When Pb3Se2Te (space group Immm) is calculated with DFT (r2SCAN), the lattice constant a is 4.448 Å, the b-axis length is 6.321 Å, the cell parameter along the c axis is 13.36 Å, the theoretical density is 8.024 g/cm³, the mean distance to the closest neighbouring atom is 3.099 Å and the separation of the closest pair of atoms is 3.079 Å. We ran DFT (PBE) on neutral antisite Ga on the Mg sublattice (Ga_Mg) in trigonal Ga2TlLa3Mg3 (space group P3) (27-atom supercell, elemental reference states) and found that its formation energy E_f is -0.1 eV. When neutral antisite Si on the C sublattice (Si_C) (site 1 of 2) in 4H-SiC (space group P6_3mc) (32-atom supercell, C-rich conditions) is calculated with PBE+D3 (remark: doubtful: it includes the strain energy of another functional's geometry), the formation energy E_f is 5.5 eV. When Sb substituting for Ge in ThNi2Ge2 (space group I4/mmm) (under +0.75% of biaxial strain in the (001) plane (on the ordered crystal's own axes), 1 in 10) is calculated with DFT (PBEsol), the substitutional energy is 0.2 eV. We ran DFT (LDA) on a 2D sheet of rhombohedral Sb2SeTe2 (space group R3m) (number of layers: 3) (remark: doubtful) and found that its E_vac − E_VBM is 5.6 eV. We ran HSEsol on β-Li3Sb(110) (t_film = 18.5 Å) and found that its calculated smallest direct gap is 1.521 eV. In the lab, Li3Sb (Fm-3m) shows a smallest direct gap of 3.1 eV (film, optical). We ran DFT (PBEsol) on hexagonal MoB2 (space group P6_3/mmc) and found that its electronic density of states near the Fermi level (within about 0.4 eV) is 0.280 states/eV per atom. We ran hybrid DFT (HSE06) on monoclinic VNbO5(010) (space group Cm) (t_film = 3.7 Å) and found that its calculated smallest direct gap is 3.777 eV. We ran DFT (r2SCAN) on CsRb2TaO8 (space group I-42m) and found that its reciprocal of the direction-averaged inverse hole effective mass is 4.964 m_e, its Hill shear modulus is 14.21 GPa, its aggregate Young's modulus Y (VRH) is 37.30 GPa, its elastic stiffness coefficient c11 is 72.39 GPa, its elastic stiffness coefficient c12 is 30.55 GPa and its elastic stiffness coefficient c13 is 13.89 GPa. When a neutral vacancy on the Ta sublattice (V_Ta) (site 2 of 3) in hexagonal TaC (space group P6_3mc) (36-atom host supercell) is calculated with DFT (PBE), the electronic density of states near the Fermi level (within about 0.4 eV) is 0.403 states/eV per atom. We ran PBE+D3(BJ) on neutral antisite Bi on the Te sublattice (Bi_Te) (site 2 of 9) in monoclinic BiSbTe3 (space group Cm) (40-atom host supercell) and found that its mean outward displacement of first-shell atoms from the defect site is -0.018 Å and its maximum host-atom displacement Δr_max is 0.059 Å. We ran MACE-MPA-0 (machine-learned potential) on rhombohedral Al4In3YO12 (space group R3) and found that its K0 is 182 GPa. We ran RPBE on orthorhombic Bi2Li2Se3S(100) (space group Imm2) (t_film = 11.2 Å) (remark: doubtful: it includes the strain energy of another functional's geometry) and found that its E_surf is 0.1 J m⁻². We ran PET-OMat-S (machine-learned potential) on a neutral P vacancy in InAlP2 (space group P-4m2) (32-atom cell, from the pure elements) and found that its formation energy E_f is 2.7 eV. When SnPbZrTiO6 (space group Pmm2) is calculated with DFT (LDA), the reciprocal of the direction-averaged inverse hole effective mass is 0.483 m_e. When a neutral vacancy on the Mg sublattice (V_Mg) (site 2 of 2) in orthorhombic Mg3CaH8 (space group Immm) (24-atom host supercell) is calculated with HSEsol, the calculated maximum gap around the Fermi energy is 2.895 eV and the calculated HOMO-LUMO gap is 2.895 eV. When a neutral vacancy on the O sublattice (V_O) (site 2 of 6) in trigonal Zn5CaO6 (space group P3m1) (36-atom supercell, elemental reference states) is calculated with r²SCAN+D3(BJ)-ATM (remark: doubtful: it includes the strain energy of another functional's geometry), the formation energy E_f is 4.3 eV. When a 2D sheet of monoclinic MoWTe4 (space group Cm) (number of layers: 3) is calculated with PBE+D3(BJ), the calculated band gap is 0.8 eV. We ran DFT (PBEsol) on rhombohedral AuCoMg4Li2(11-20) (space group R-3m) (t_film = 9.0 Å) and found that its electronic density of states near the Fermi level (within about 0.2 eV) is 0.572 states/eV per atom. When Se-site S (S_Se) (site 4 of 5) in trigonal Mo2W2Se5Te3 (space group P3m1) (1 out of 15) is calculated with rev-vdW-DF2 (remark: doubtful), the cell parameter along the c axis is 26.86 Å. When AlGa3SbAs3 (space group R3m) is calculated with DFT (r2SCAN), the calculated band gap is 0.5 eV. When a (010) film of TiGeSi (about 9 Å thick (on the ordered crystal's own axes), with V for the outermost Ge) is calculated with DFT (PBEsol), the magnetization M is 0.2 Bohr magnetons per atom. We ran DFT (PBEsol) on Sb substituting for S in a sheet of MoS2 (4.17% Sb) and found that its total magnetic moment per cell is 0.999 μB and its maximum site-projected spin moment is 0.109 μB. When clinosafflorite (CoAs2) is calculated with DFT (PBEsol), the separation of the closest pair of atoms is 2.289 Å.